Calculated properties

AsFeMn (P4/nmm, #129) / PET-OMat-S (machine-learned potential) / volume: 14 Å3/atom; vs measured: volume = 14.00 Å³/atom (diffraction)
RhSi3Tb (I4mm, #107), +0.75% biaxial strain in the (001) plane / PBE / volume: 17 Å3/atom
W3MoSe8 (Pmm2) / CHGNet 0.3.0+D3(BJ) (machine-learned potential) / volume: 20 Å3/atom
ordered Cd0.75Zn0.25Se (Pm, #6), +1.6% uniaxial strain along [100] / Stillinger-Weber (force field) / volume: 27 Å3/atom
Pd2Co3 (R-3m) / PBE / volume: 13 Å3/atom
CGeSiSn (P3m1, #156) / SevenNet-0 (machine-learned potential) (remark: doubtful: it relaxed to a cell whose proportions differ from the given one's by over 8%) / volume: 18 Å3/atom
InGaN2 (P3m1) / MACE-MPA-0 (machine-learned potential) / volume: 14 Å3/atom
Ba2CaB2O6 (C2/m) / PBEsol / volume: 14 Å3/atom; vs measured: volume = 13.76 Å³/atom (diffraction)
As3In5N2 (R3m, #160), -0.8% uniaxial strain along [0001] / PBEsol / volume: 23 Å3/atom
CoAl (cobalt aluminide) (R-3m, #166), +2% biaxial strain in the (0001) plane / MACE-MPA-0 (machine-learned potential) / volume: 13 Å3/atom
N3Sc2Y (I4/mmm, #139) / LAK / volume: 13 Å3/atom
4H-germanium carbide (P6_3mc, #186), -2% biaxial strain in the (0001) plane / LDA / volume: 11 Å3/atom
ordered Sc0.5Al0.5N (R-3m, #166), +2% uniaxial strain along [11-20] / rSCAN / volume: 10 Å3/atom
Br6Cs3Lu (Fm-3m, #225), at 1.5 GPa / PBE / volume: 43 Å3/atom
InGaAsSb (Pm), -1.5% biaxial strain in the (010) plane / PET-MAD-S 1.6 (machine-learned potential) / volume: 28 Å3/atom
Bi2ZrWO8 (C2), +2.4% biaxial strain in the (010) plane / PBEsol / volume: 14 Å3/atom
chalcopyrite copper indium diselenide (I-42d, #122) / PBE+D4 / volume: 25 Å3/atom; vs measured: volume = 24.30 Å³/atom (293 K, diffraction)
AsCCsY2 (P4mm, #99) / PBEsol / volume: 34 Å3/atom
In2N7Sc5 (C2/m, #12), C2/m order with 48% unlike pairs / PBE / volume: 12 Å3/atom
CuAu-ordered AlGaN2 (P-4m2) / PET-OMat-S (machine-learned potential) / volume: 11 Å3/atom
Ir3LaSi2 (P6/mmm, #191) / PET-MAD-S 1.6 (machine-learned potential) / volume: 17 Å3/atom
BaClP (Cc, #9) / r²SCAN / volume: 31 Å3/atom
AgAl5Cu4 (C2/m, #12) / PET-OMat-S (machine-learned potential) / volume: 15 Å3/atom
Hf2IrAgSn2 (R3m), +1.6% uniaxial strain along [1-100] / LDA / volume: 21 Å3/atom